* WMoN2 in Imm2, uniaxial [100] strain of -2%: PET-OMAD-S (machine-learned potential) V/N 9.9 Å³/atom
* InGa3Sb4 in Pm: PET-MAD-S 1.6 (machine-learned potential) V/N 30.4 Å³/atom
* La2TiFeO6 in P4/mmm, at 5 GPa: MACE-MPA-0 (machine-learned potential) V/N 12.0 Å³/atom
* MgHgZnTe3 in Cm: MACE-MPA-0+D3(BJ) (machine-learned potential) V/N 32.3 Å³/atom
* Mg2TlCd in F-43m: PET-MAD-S 1.6 (machine-learned potential) V/N 23.5 Å³/atom
* CoPdSi2 in P4/mmm: PET-OMat-S (machine-learned potential) V/N 12.5 Å³/atom
* YGaN2 in P3m1: r2SCAN+rVV10 V/N 14.7 Å³/atom
* FeCo3 in Pmm2, (001) in-plane biaxial strain of +0.5%: EAM (force field) V/N 11.2 Å³/atom
* β-cristobalite silica in Fd-3m, under an applied pressure of 1.5 GPa: non-SCC DFTB (tight binding) V/N 16.1 Å³/atom [lab value: SiO2 (Fd-3m) at ambient pressure: volume = 15.04 Å³/atom (diffraction)]
* WVMo2O8 in Pmmm: SevenNet-0 (machine-learned potential) (remark: doubtful: it relaxed to a cell whose proportions differ from the given one's by over 8%) V/N 11.9 Å³/atom
* GeSiO4 in I-4: PET-OMat-S (machine-learned potential) V/N 16.0 Å³/atom
* CdZn5S3Se3 in Cm, +3% biaxial strain in the (100) plane: Stillinger-Weber (force field) V/N 23.0 Å³/atom
* LaAl4 in I4/mmm: PBE V/N 21.4 Å³/atom
* PtPdSi2 in Pmc21, uniaxial [010] strain of -0.75%: MACE-MPA-0 (machine-learned potential) V/N 15.0 Å³/atom
* Pb3ZrTi2O9 in Cmmm, under an applied pressure of 4 GPa: r2SCAN+rVV10 V/N 12.6 Å³/atom
* CrTiHfN3 in P3m1, uniaxial [0001] strain of +2.4%: PBEsol V/N 9.8 Å³/atom
* Mg3ZnO4 in P4/mmm: PBE V/N 9.7 Å³/atom
* Hg2SSe in P3m1, -3% biaxial strain in the (0001) plane: LDA V/N 25.5 Å³/atom
* InAl5N5Sb in P3m1: MACE-MPA-0 (machine-learned potential) V/N 13.7 Å³/atom
* MoWSSe3 in P3m1: GFN1-xTB (tight binding) V/N 18.8 Å³/atom
* InGaAlN3 in Cm, ordered Cm structure with 57% unlike-atom pairs: PBEsol V/N 12.3 Å³/atom
* CuSn4 in Ccce, (010) in-plane biaxial strain of +3%: r2SCAN+D3(BJ) V/N 23.9 Å³/atom
* MgZn6O7 in Imm2, +2% biaxial strain in the (001) plane: PBE+D3(BJ) V/N 12.2 Å³/atom
* CdHgSTe in P3m1, (0001) in-plane biaxial strain of -1%: Stillinger-Weber (force field) V/N 28.8 Å³/atom
* Ga2AlAs3 in Cm, uniaxial [100] strain of -0.5%: GFN1-xTB (tight binding) V/N 23.2 Å³/atom
* ReMn2Si in Fm-3m: LDA V/N 11.4 Å³/atom
* Pb4S3Se in Cmmm: PET-OMat-S (machine-learned potential) V/N 27.8 Å³/atom
* TaWS2Te2 in Cm, uniaxial [010] strain of +2%: rev-vdW-DF2 V/N 22.2 Å³/atom
* PVTe4 in Cmmm, under an applied pressure of 0.5 GPa: PBE V/N 27.9 Å³/atom
* Sr4RhMnO8 in P4/mmm: PBE+U V/N 13.7 Å³/atom
* SnTiO2Se in Pmm2: LDA V/N 16.3 Å³/atom
* B2 BeCo: PBEsol V/N 8.4 Å³/atom [lab value: volume = 8.85 Å³/atom (diffraction)]